AlIn3P3As (Aem2), ε_[010] = +1%, uniaxial by DFT-PBEsol => longest distance from In to its first shell of neighbours 2.622 Å, mean transverse strain -0.282 %
ordered AlP0.6As0.4 (I-4m2) by GFN1-xTB (tight binding) (remark: without LO-TO splitting) => highest zone-center phonon frequency 420 cm-1
NbSnS2Se2 (P2/m) by PBE+D3(BJ) => lattice constant a 5.781 Å, lattice constant b 3.581 Å, lattice constant c 6.535 Å, density 5.324 g/cm³, mean distance to the nearest neighbour 2.535 Å, β of the conventional cell 90.31 °
Ni2La2Mg (P4/mbm), +1% isotropic strain within the (001) plane by PET-OMAD-S (machine-learned potential) => volume 21.8 Å³/atom
InSc4YN6 (C2) by DFT-PBE => lattice constant a 5.652 Å, lattice constant b 9.782 Å, lattice constant c 5.663 Å, density 5.260 g/cm³, mean distance to the nearest neighbour 2.262 Å, β of the conventional cell 109.5 °
tetragonal silicon(IV) sulfide (I-42d) by DFT-PBE => volume 22.9 Å³/atom; vs experimental value: volume 21.34 Å³/atom (diffraction)
B2 ruthenium monoaluminide (Pm-3m), -1.5% isotropic strain within the (001) plane by DFT-r2SCAN => volume 13.0 Å³/atom; vs experimental value: unstrained RuAl (Pm-3m): volume 13.39 Å³/atom (diffraction)
MgLi7 (P-6m2), +0.8% isotropic strain within the (0001) plane by DFT (LDA) (remark: doubtful: the k-mesh, or the interpolation on it, may be too coarse) => energy relative to the unstrained cell 0.228 meV/atom, mean in-plane stress, positive in tension 0.320 GPa